According to vdW-DF3-opt2, Eu [Im-3m] has a spin moment of Eu of 7.02 μB. When Eu (bcc, Im-3m) is measured, the ordered moment is 5.9 μB (for Eu, helicoidal structure). According to BEEF-vdW, orthorhombic CsYHgSe$_{3}$ [No. 63] has a lattice constant a of 4.335 Å, a lattice constant b of 16.470 Å and a lattice constant c of 11.257 Å. As measured, CsYHgSe3 (Cmcm) has a = 4.223, b = 15.839, c = 10.997 Å (153 K, diffraction, on the paper's own axes). At the HSE06 hybrid DFT level, cubic double perovskite barium magnesium tungstate shows an electronic permittivity of 4.04. At the vdW-DF-cx level, EuIr2Si2 [I4/mmm] shows a spin moment of Eu of 6.58 μB. At the MS2 level, diopside (calcium magnesium disilicate) shows a bulk modulus of 115 GPa. As measured, it has a bulk modulus of 114 GPa (298 K, adiabatic). According to BLYP, monoclinic Sr$_{2}$InNbO$_{6}$ [No. 14] (remark: of the electrons alone, at long wavelengths) has a refractive index of 2.17 and a birefringence of 0.0101. According to MS2, rock-salt YSb [Fm-3m] has an energy of formation of -1.21 eV/atom. As measured, it has a formation enthalpy of -249.3 kJ/mol (powder, high-temperature direct synthesis calorimetry). At the G0W0@r²SCAN level, tetragonal PdSe (palladium monoselenide) [No. 135] (r2SCAN-optimized structure) shows a theoretical least direct gap of 0.80 eV. According to PET-MAD, Reuss's bound at 300 K, on a structure that the potential relaxed and DFT didn't, inverse spinel magnesium thioindate [No. 74] has a bulk modulus of 70 GPa. According to r²SCANh, 3R-copper indium oxide has a theoretical least direct gap of 2.24 eV. According to vdW-DF2, face-centered cubic strontium has an elastic constant C33 of 15.3 GPa, an elastic constant C44 of 14.4 GPa and an elastic constant C66 of 14.4 GPa. As measured, it has a C44 of 9.9 GPa (from measured phonon spectra). According to QSGW, SbSeI [Pnma] (on the r2SCAN+rVV10 structure) has a theoretical band gap of 2.41 eV. As measured, SbSeI (Pnma) has a band gap of 1.7 eV (powder, diffuse reflectance).